{"compound": "pilsenite (Bi4Te3)", "space_group": "R-3m", "system": "at 1.5 GPa", "experiment": "Bi4Te3 (R-3m) at ambient pressure: volume = 34.22 Å³/atom (diffraction)", "method": "r2SCAN+D4", "atomic volume [A^3/atom]": 34}
{"compound": "ordered In0.5Ga0.5P", "space_group": "No. 156", "method": "SCAN", "atomic volume [A^3/atom]": 23}
{"compound": "AgBa2Cd3", "space_group": "No. 166", "method": "rev-vdW-DF2", "atomic volume [A^3/atom]": 30}
{"compound": "Ba2GeS4", "space_group": "No. 11", "experiment": "Ba2GeS4 (Pnma): volume = 26.92 Å³/atom (diffraction)", "method": "PBEsol", "atomic volume [A^3/atom]": 27}
{"compound": "CdMg2Se6Zn3", "space_group": "No. 156", "method": "LDA", "atomic volume [A^3/atom]": 19}
{"compound": "TiNiPd2", "space_group": "P4/mmm", "system": "at 9 GPa", "method": "EAM (force field)", "atomic volume [A^3/atom]": 14}
{"compound": "chromium tetraboride (CrB4)", "space_group": "No. 71", "system": "-1.6% uniaxial strain along [100]", "experiment": "unstrained CrB4 (Immm): volume = 7.48 Å³/atom (293 K, diffraction)", "method": "PBEsol", "atomic volume [A^3/atom]": 7}
{"compound": "Ir2MoV", "space_group": "No. 123", "method": "r2SCAN", "atomic volume [A^3/atom]": 14}
{"compound": "BiInS2", "space_group": "No. 12", "method": "TM", "atomic volume [A^3/atom]": 25}
{"compound": "AlNiPdZr", "space_group": "No. 216", "method": "HSE06", "atomic volume [A^3/atom]": 15}
{"compound": "Ca2MgTe3", "space_group": "No. 164", "method": "PBEsol", "atomic volume [A^3/atom]": 29}
{"compound": "B3N2P", "space_group": "No. 119", "method": "PBEsol", "atomic volume [A^3/atom]": 8}
{"compound": "TaTiW4", "space_group": "No. 65", "method": "r2SCAN", "atomic volume [A^3/atom]": 16}
{"compound": "AuBi2Ga", "space_group": "No. 160", "system": "at 3 GPa", "method": "r2SCAN-L", "atomic volume [A^3/atom]": 31}
{"compound": "Ba3SrBi2O", "space_group": "Immm", "method": "PBEsol", "atomic volume [A^3/atom]": 35}
{"compound": "copper indium ditelluride (CuInTe2)", "space_group": "No. 122", "system": "-1% biaxial strain in the (110) plane", "experiment": "unstrained CuInTe2 (I-42d): volume = 29.33 Å³/atom (diffraction)", "method": "r2SCAN", "atomic volume [A^3/atom]": 30}
{"compound": "Cu3S3SeV", "space_group": "No. 160", "method": "r2SCAN", "atomic volume [A^3/atom]": 20}
{"compound": "r-boron nitride", "space_group": "No. 160", "system": "-2% uniaxial strain along [11-20]", "experiment": "unstrained BN (F-43m): volume = 5.91 Å³/atom (diffraction)", "method": "GFN1-xTB (tight binding)", "atomic volume [A^3/atom]": 9}
{"compound": "F6KRh", "space_group": "No. 148", "system": "at 10 GPa", "method": "HSE06", "atomic volume [A^3/atom]": 12}
{"compound": "Br3Cu2HgI", "space_group": "No. 1", "method": "GFN1-xTB (tight binding)", "atomic volume [A^3/atom]": 30}
{"compound": "BaHAt", "space_group": "P4/nmm", "method": "PET-MAD-S 1.6 (machine-learned potential)", "atomic volume [A^3/atom]": 32}
{"compound": "BCIn2Ni4Rh2", "space_group": "No. 139", "method": "r2SCAN", "atomic volume [A^3/atom]": 12}
{"compound": "Mg2Si2Y", "space_group": "No. 123", "method": "PET-OMAD-S (machine-learned potential)", "atomic volume [A^3/atom]": 20}
{"compound": "SbScSr", "space_group": "No. 129", "method": "GAM", "atomic volume [A^3/atom]": 31}
{"compound": "Ge2LaPtSn", "space_group": "No. 107", "method": "HSE06", "atomic volume [A^3/atom]": 22}
{"compound": "zinc-blende cadmium(II) telluride", "space_group": "No. 216", "experiment": "volume = 34.01 Å³/atom (diffraction)", "method": "rMS-RPBEl", "atomic volume [A^3/atom]": 36}
{"compound": "inverse spinel dimagnesium titanate", "space_group": "No. 74", "method": "PET-MAD-S 1.6 (machine-learned potential)", "atomic volume [A^3/atom]": 11}
{"compound": "NSc2Zr", "space_group": "No. 71", "method": "r2SCAN+SOC", "atomic volume [A^3/atom]": 18}
{"compound": "CuVZn6", "space_group": "No. 123", "method": "r2SCAN", "atomic volume [A^3/atom]": 13}
{"compound": "CdMgS4Zn2", "space_group": "No. 82", "method": "r2SCAN+D3(BJ)", "atomic volume [A^3/atom]": 21}
{"compound": "MoNiRu2", "space_group": "No. 187", "system": "at 6 GPa", "method": "HSE06", "atomic volume [A^3/atom]": 13}
{"compound": "Ca2Ru", "space_group": "No. 225", "method": "mBEEF", "atomic volume [A^3/atom]": 28}